How well do first-principles methods describe C3S8 (P-1)?

Volume. Calculations give 22.31 Å³/atom with HSE06+D3, 20.5 Å³/atom with r2SCAN+D3(BJ), 20.07 Å³/atom with MACE-MPA-0+D3(BJ) (machine-learned potential), 19.98 Å³/atom with rev-vdW-DF2, 21.7 Å³/atom with optPBE-vdW, 19.92 Å³/atom with HSE06+D3(BJ), 20.48 Å³/atom with optB88-vdW, 18.3 Å³/atom with DFT (LDA), 20.43 Å³/atom with rVV10, 19.77 Å³/atom with PET-OMat-S+D3(BJ) (machine-learned potential) and 20.34 Å³/atom with r2SCAN+rVV10. Measurements give 20.98 Å³/atom (diffraction).